Calculated properties

CaYAuSn (space group F-43m) by r2SCAN+SOC (remark: doubtful: it includes the strain energy of another functional's geometry) -> formation energy per atom -0.83 eV/atom
Bi6SSb4Se (space group C2/m, #12) by r2SCAN+rVV10 -> formation energy per atom -0.04 eV/atom
I2La2O8SbY3 (space group I4mm, #107) by DFT (r2SCAN) -> formation energy per atom -3.17 eV/atom
F4OPu4S3 (space group I-42m, #121) by SevenNet-l3i5 (machine-learned potential) -> formation energy per atom -2.65 eV/atom
Pt2Ni (space group I4/mmm) by DFT (PBEsol) -> formation energy per atom -0.06 eV/atom
BaAuBiSe3 (space group P21/m) by WC (remark: doubtful: it includes the strain energy of another functional's geometry) -> formation energy per atom -0.87 eV/atom
FInSe (space group C2/m, #12), free-standing 2D crystal, layer count 1 by rev-vdW-DF2 -> formation energy per atom -1.36 eV/atom
O5Sr2W (space group C2, #5) by DFT (PBEsol) -> formation energy per atom -2.74 eV/atom
S2W (space group Pmn2_1, #31) by PET-MAD-S 1.6 (machine-learned potential) (remark: doubtful: it includes the strain energy of another functional's geometry) -> formation energy per atom -0.80 eV/atom [observed: S2W (P63/mmc): formation enthalpy = -259.4 kJ/mol (thermochemical tables)]
CdSe2Te3Zn4 (space group Cm, #8) by hybrid DFT (HSE06) -> formation energy per atom -0.69 eV/atom
ordered Hf0.5Zr2.5C2 (space group C2/m, #12) by DFT (r2SCAN) -> formation energy per atom -0.89 eV/atom
TiMo (space group Pmmn) by WC (remark: doubtful: it includes the strain energy of another functional's geometry) -> formation energy per atom -0.10 eV/atom
Ca2SrZn2 (space group I4/mmm, #139) by OFR2 (remark: doubtful: it includes the strain energy of another functional's geometry) -> formation energy per atom -0.09 eV/atom
InNi10Sn5 (space group Immm, #71) by hybrid DFT (HSE06) -> formation energy per atom -0.17 eV/atom
Au4CdSe8Si2Zn (space group Pm, #6) by PET-OMat-S+D3(BJ) (machine-learned potential) -> formation energy per atom -0.22 eV/atom
FeNiRh4S8 (space group F-43m, #216) by optB88-vdW -> formation energy per atom -0.67 eV/atom